First-principles data

We ran DFT-HSE06 on Ag2In2Te3Se (space group Pc) and found that its theoretical Eg (direct) is 1.120 eV.
We ran DFT-r2SCAN on C13H11Br2N2Sb (space group Cm) (under biaxial strain of +1.6% in the (001) plane) and found that its theoretical Eg (direct) is 2.309 eV.
We ran HSE06+D3(BJ) on C12H12S4 (space group P21/c) (at 0.5 GPa) and found that its theoretical Eg (direct) is 2.342 eV.
We ran DD-RSH-CAM on Mg2Al2S2Se3 (space group P-3m1) and found that its theoretical Eg (direct) is 2.930 eV.
When NOClF4 (space group I4cm) (P = 1 GPa) is calculated with HSE06+D3, the theoretical Eg (direct) is 3.744 eV and the hole conductivity effective mass (directional harmonic mean) is 6.268 m₀.
When tetradymite-type Sb2SeTe2 (space group R-3m) (under +5.4% shear between [1-100] and [0001]) is calculated with M05, the theoretical Eg (direct) is 1.084 eV. Experiment gives unstrained Sb2SeTe2 (R-3m) a band gap of 0.34 eV (296 K, optical transmission).
When rock-salt CaO is calculated with DFT-HSE06, the theoretical Eg (direct) is 5.734 eV. As measured, it has a smallest direct gap of 6.88 eV (NaCl structure, 2 K, at X).
We ran HSE06+D3 on S (space group P3221) (under uniaxial strain of +1% in the [0001] direction) and found that its theoretical Eg (direct) is 3.539 eV, its E_strained − E_unstrained is 1.034 meV atom⁻¹ and its applied uniaxial stress (σ > 0 for tension) is 1.318 GPa.
We ran DFT-HSE06 on LaCu2BiS4 (space group P2/m) and found that its theoretical Eg (direct) is 1.478 eV.
We ran AM05 on C51H33Cl3O4S4 (space group P1) (at 2 GPa) and found that its theoretical Eg (direct) is 2.483 eV.
We ran DFT-HSE06 on Ag2HgSiS4 (space group Pmn21) (-4.5% biaxial strain in (001), no Poisson relaxation) and found that its theoretical Eg (direct) is 1.873 eV, its median ħω of optical transitions is 6.950 eV, its E_strained − E_unstrained is 40.35 meV atom⁻¹ and its half-trace of the in-plane stress tensor (compression negative) is -6.739 GPa.
When MgCdZn2O4 (space group R3m) is calculated with DFT (LDA), the theoretical Eg (direct) is 0.436 eV.